Simulation summary

hexagonal Cd<sub>2</sub>AsI [P-6m2, hexagonal], at 0.5 GPa
functional: r2SCAN
lattice parameter along the a axis: 4.150 Å
unit-cell edge length c: 7.277 Å
density: 6.527 g/cm^3
mean NN distance: 2.911 Å
distance from iodine to the closest atom in its first coordination shell: 3.249 Å
first-shell I bond distance (max.): 3.249 Å

orthorhombic intermetallic Fe<sub>2</sub>PtNi [Pmm2, orthorhombic]
functional: PBEsol
lattice parameter along the a axis: 2.605 Å
cell length b: 4.175 Å
unit-cell edge length c: 4.478 Å
density: 12.46 g/cm^3
mean NN distance: 2.531 Å
distance from iron to the closest atom in its first coordination shell: 2.503 Å

Ni
functional: RPBE
volume per atom: 11 Å³ per atom
observed: volume = 10.94 Å³/atom (293 K, diffraction)

monoclinic ordered Mg<sub>0.75</sub>Hg<sub>0.25</sub>F<sub>2</sub> [C2/m, monoclinic]
functional: PBE
electron band mass: 0.67 m₀